First-principles data

PET-MAD-S 1.6 (machine-learned potential) predicts that Mo2 N4 V1 Zr1 in P3m1 has a G_VRH of 174.5 GPa, an isotropic Young's modulus in the Voigt–Reuss–Hill (VRH) scheme of 434.1 GPa, an elastic modulus C11 of 433.5 GPa, an elastic modulus C12 of 153.1 GPa, an elastic modulus C13 of 208.1 GPa and an elastic modulus C33 of 576.5 GPa.

r2SCAN predicts that Mg1 Pb3 Se2 Te2 in R3m has a V/N of 29.9 Å³/atom.

optB86b-vdW predicts that Al4 Co2 Sc3 in P6̄ (spins alternating (0001) planes) has an average DOS within approximately ±0.2 eV of the Fermi level of 0.672 states/eV per atom, a DOS spin polarization near E_F of -7.02 % and a largest single-site spin moment (m_max) of 0.498 Bohr magnetons.

PBEsol predicts that Ca1 Cu1 Fe1 Ge2 in I4̄m2 (remark: not the ground state) has a net spin moment of 0.41 μ_B/atom.

OFR2 predicts that Ca1 Ge2 S3 in P3̄m1 has a hole conductivity effective mass (directional harmonic mean) of 0.204 m₀.

r2SCAN gives Ge1 Ti1 Zr2 in Cmcm an average DOS within approximately ±0.2 eV of the Fermi level of 0.784 states/eV per atom.

HSE06 gives Ag4 Bi3 Ca4 Sb1 in I4mm an average DOS within approximately ±0.4 eV of the Fermi level of 0.045 states/eV per atom.

HSE06 predicts that Al3 Ga1 P3 Sb1 in R3m has an aggregate shear-wave velocity V_S of 3.696 km/s and an elastic Debye temperature θ_D of 433.1 K.

optB88-vdW predicts that Ga1 In1 Mg1 O4 in R3m (+0.8% biaxial strain in the (0001) plane) has an E_strained − E_unstrained of 1.341 meV per atom and a mean biaxial stress (tension positive) of 1.955 GPa.

optPBE-vdW gives Ce1 In1 Pd2 in Fm3̄m a V/N of 21.0 Å³/atom. Measurements on Ce1 In1 Pd2 (P63/mmc) find a volume of 21.32 Å³/atom (diffraction).

PET-OMat-S (machine-learned potential) gives Nb2 P3 Ta1 in Immm (at 3 GPa) a V/N of 16.3 Å³/atom.

LAK predicts that Fe1 Ga1 Sn1 Zr6 in P6̄ has an average DOS within approximately ±0.2 eV of the Fermi level of 1.020 states/eV per atom.

PBEsol predicts that Cu4Zr2Te5S in Cm has a V/N of 23.3 Å³/atom.

HSE06 predicts that Cd2 Mg1 S4 Sn1 in Imm2 (remark: doubtful: it includes the strain energy of another functional's geometry) has a formation energy of -0.48 eV atom⁻¹.

HSE06 predicts that Rh2Pt2Cu3 in C2/m (on the lattice of Co2Pt2Cu3) has an average DOS within approximately ±0.2 eV of the Fermi level of 0.587 states/eV per atom.

PBEsol gives KZnCoH6 in P312 (at 5 GPa) a V/N of 9.4 Å³/atom.